Simulation summary

α-SnSe in Pnma, #62, sheet, 4-layer stack | rev-vdW-DF2 | ionisation energy: 4.57 eV; vs expt.: SnSe (orthorhombic (GeS-type, Pnma)): ionisation energy = 4.92 eV ((100) face, XPS secondary cut-off)